DFT results

1. VAu2 (Immm): DFT-HSE06 (remark: not the ground state; doubtful: it relaxed to a cell whose proportions differ from the given one's by over 8%) calculated band-gap energy 0.00 eV
2. CaMgPO4F (C2/c): WC calculated band-gap energy 5.69 eV
3. LaMoN3 (Pmc21): DFT (LDA) calculated band-gap energy 0.75 eV
4. Ba2La4SO7 (R3m): DD-RSH-CAM calculated band-gap energy 5.71 eV
5. HfCuSn (P63mc): DFT-PBEsol calculated band-gap energy 0.00 eV
6. In2BiSbS6 (Pmn21): r2SCAN+D3(BJ)-ATM calculated band-gap energy 1.73 eV
7. InScB2N4 (I-42m), on the lattice of InGaB2N4: DFT-r2SCAN calculated band-gap energy 2.38 eV
8. In2S3 (Imm2), +2% uniaxial strain along [100]: DFT-HSE06 calculated band-gap energy 1.89 eV [expt.: unstrained In2S3 (beta, tetragonal, I41/amd): band gap = 2.0 eV (single crystal, optical absorption)]
9. NiAu2Sn2 (P-6m2): DFT-HSE06 calculated band-gap energy 0.00 eV
10. InAl2PAs2 (Imm2), at 2 GPa: DFT-HSE06 calculated band-gap energy 2.17 eV
11. Pt2Ge2TeS (P21), at 20 GPa: DFT-HSE06 calculated band-gap energy 0.98 eV
12. NiAuIn2 (P4/mmm), at 10 GPa: WC calculated band-gap energy 0.00 eV
13. CsRbYInO4 (P2/m): mTASK calculated band-gap energy 4.44 eV
14. Mg2ZnCdSe4 (Cm), +3% biaxial strain in the (010) plane, other dimensions held: DFT-HSE06 calculated band-gap energy 2.28 eV
15. AgSb (I41/amd): DFT-HSE06 calculated band-gap energy 0.00 eV
16. CuAgGa2O4 (P2/m): MS2 calculated band-gap energy 0.57 eV
17. strontium aluminate (C2), +0.75% biaxial strain in the (010) plane: DFT-HSE06 calculated band-gap energy 5.83 eV [expt.: unstrained SrAl2O4 (P21): band gap = 6.5 eV]
18. C3S2 (Cmce): HSE06+D3 calculated band-gap energy 2.85 eV
19. Mg2Ga2S5 (P-3m1): HSE06+D3 calculated band-gap energy 2.44 eV
20. HgCd4SeTe4 (R3m): DFT-PBEsol calculated band-gap energy 0.00 eV
21. Zn4InGaO7 (P63/mmc), -3.6% biaxial strain in the (11-20) plane, other dimensions held: DFT-HSE06 calculated band-gap energy 3.00 eV [expt.: Zn4InGaO7 (amorphous): optical gap = 2.85 eV (298 K, nominal target composition, film Zn content differs, Tauc plot)]
22. WRu4Al3 (I4/mmm), -2.25% uniaxial strain along [100], other dimensions held: r2SCAN+D3(BJ) calculated band-gap energy 0.00 eV
23. Ag2CaPbBr6 (R3): DFT-HSE06 calculated band-gap energy 3.81 eV
24. RbYS2 (P63/mmc), +0.75% biaxial strain in the (10-10) plane: r2SCAN50+SOC calculated band-gap energy 5.81 eV [expt.: RbYS2 (R-3m): optical gap = 4.04 eV (at room temperature, from photoluminescence excitation spectra, on an Eu-doped single crystal)]